1. cubic nickel(II) sulfide (#216): r2SCAN cell volume per atom 15.7 Å^3/atom [observed: NiS (R3m): volume 13.96 Å³/atom (diffraction)]
2. hexagonal tungsten(VI) oxide (#168): HSE06 cell volume per atom 14.2 Å^3/atom [observed: WO3 (P21/c): volume 13.22 Å³/atom (diffraction)]
3. rhombohedral NiPdO₃ (#148): r2SCAN cell volume per atom 10.2 Å^3/atom
4. tetragonal yttrium phosphate: r2SCAN cell volume per atom 12.0 Å^3/atom [observed: volume 11.87 Å³/atom (diffraction)]